crystal; symmetry; case; measured; method; remark; result
zircon-type YAsO4; I41/amd; +1.6% uniaxial strain along [100]; unstrained YAsO4 (I41/amd): volume = 12.40 Å³/atom (diffraction); r2SCAN; -; volume 13 Å³ per atom
trigonal BiRu₃Hf₃As₂; P3; -; -; PBEsol; -; formation energy -0.6 eV per atom
cubic Zn₂ScAu; Fm3̄m; -; -; r2SCAN; -; formation energy -0.5 eV per atom
rhombohedral Sn₂NaAs₂; R3̄m; -; -; PBE; -; density of states within about 0.2 eV of the Fermi level 0.313 states/eV per atom
orthorhombic Zn₂MgO₃; Cmc2₁; Cmc21 atomic arrangement with 56% mixed pairs; Zn2MgO3 (alloy, P63mc): band gap = 3.99 eV (film, optical transmission); PBE+D3(BJ); -; computed smallest direct gap 1.438 eV
LuCoMnO4; R3m; -; -; PET-OMat-S (machine-learned potential); -; volume 12 Å³ per atom
cubic AlY₂Li; Fm3̄m; -; -; PBE; -; volume 24 Å³ per atom
rhombohedral CoGe; R3̄m; -0.5% biaxial strain parallel to (112̄0); -; PET-OMat-S (machine-learned potential); -; "energy relative to the unstrained cell 0.398 meV/atom; mean in-plane stress, positive in tension -0.980 GPa"
rhombohedral Ga₂ZnRuSc₄; R3̄m; -0.75% strain applied along the [0001] axis; -; PBEsol; -; "density of states within about 0.2 eV of the Fermi level 0.477 states/eV per atom; energy relative to the unstrained cell 0.699 meV/atom; uniaxial stress, positive in tension -1.522 GPa"
galena (PbS); -; -; highest zone-centre phonon = 65.04 cm⁻¹ (300 K, zone-centre TO phonon); LDA; without LO-TO splitting; highest zone-center phonon frequency 80 cm⁻¹
monoclinic ordered NiSi₀.₂₅Ge₀.₇₅; Pm; [001], [100] shear strain component = +1.2%; -; r2SCAN; -; computed band gap 0.0 eV
hexagonal PtNi; P6̄m2; +1.2% strain applied along the [0001] axis; -; vdW-DF-C09; -; volume 13 Å³ per atom